formula, symmetry, case, method, remark, result, experiment
AuCdAs, P3m1, -, RPA@r2SCAN, -, formation energy 0.1 eV/atom, -
RbKSeS, P3m1, -, PET-MAD-S 1.6 (machine-learned potential), -, lowest optical phonon at the zone centre (negative if imaginary) 83.60 cm⁻¹; mean lattice thermal conductivity at 300 K 1.101 W/(m K); lattice thermal conductivity across the c axis at 300 K 1.200 W/(m K); lattice thermal conductivity along the c axis at 300 K 0.902 W/(m K); mean lattice thermal conductivity at 300 K with a single isotope of each element 1.110 W/(m K), -
MnGaP2O8, C2, -, PBEsol+SOC, -, magnetic moment 0.3 μB/atom, -
Mn₅Al₃, Im3̄m, -, r2SCAN+rVV10, -, density of states within about 0.2 eV of the Fermi level 0.650 states/eV per atom; spin polarisation near the Fermi level -33.16 %; largest spin moment on one atom 3.505 μB, -
Co2Si, Fm-3m, -, TM, -, volume 12 Å³/atom, Co2Si (Pnma): volume = 10.89 Å³/atom (diffraction)
Mn₅Al₂, R3̄m, -, PBEsol+DMFT, -, largest lasting moment of a d shell in the paramagnet 2.009 μB; largest instantaneous moment of a d shell 2.646 μB, -
Ru₃Pd₃Ge₂Si, Amm2, -, DFT-PBEsol, -, computed band gap 0.0 eV, -
PbGaAlS4, P4/nbm, -, DFT-PBEsol, without LO-TO splitting, highest zone-center phonon 470 cm-1, -
Hf₂MoN, Immm, -, r2SCAN+SOC, -, volume 16 Å³/atom, -
InAlPSb, Pmm2, -, vdW-DF-C09, -, volume 27 Å³/atom, -
HfTa5C6, P-3m1, -, PET-OMat-S (machine-learned potential), without LO-TO splitting, highest zone-center phonon 675 cm-1, -
MoTiSiGe₃, C2, (010) plane strained biaxially by -2.25%, BEEF-vdW, -, "density of states within about 0.2 eV of the Fermi level 0.406 states/eV per atom; energy relative to the unstrained cell 16.64 meV/atom; mean in-plane stress, positive in tension -8.129 GPa", -
Cd₃ZnO₄, Pm, -, BLYP, -, volume 16 Å³/atom, -
Ra2SrBr6, P-62m, -, AM05, -, electron effective mass 0.40 m_e, -
V₆Pd₂CuAu, Amm2, -, r2SCAN+SOC, -, volume 14 Å³/atom, -
CsAsS₂, Cm, -, DFT-PBEsol, -, mean electronic relative permittivity 10.19; long-wavelength refractive index (mean over directions) 3.192, -